Computed values

tetragonal K2 O4 Si1 Sr1 in #121
functional: DD-RSH-CAM
calculated band gap E_g: 6.92 eV

cubic Ca1 Sn1 Sr1 in #216
functional: r2SCAN
atomic volume: 39.4 Å³ per atom
lab value: Ca1 Sn1 Sr1 (Pnma): volume 35.12 Å³/atom (diffraction)

Sc4Ir2Au in R-3m
functional: HSE06
calculated band gap E_g: 0.00 eV

cubic Ag1 In2 in #225, keeping the CuIn2 lattice
functional: r2SCAN
DOS near E_F (about ±0.2 eV): 0.300 states/eV per atom
⟨v_F⟩: 13.69 10⁵ m/s

cubic Al1 H6 Na1 Sr1 in #216
functional: PBEsol
atomic volume: 10.8 Å³ per atom

trigonal C4 Cr2 Si1 Ti1 in #156
functional: r2SCAN
atomic volume: 10.9 Å³ per atom

MgRuAl in Pmmm
functional: PET-OMat-S (machine-learned potential)
B_0: 93 GPa

trigonal B2 Ga1 P3 in #156
functional: LDA
atomic volume: 14.0 Å³ per atom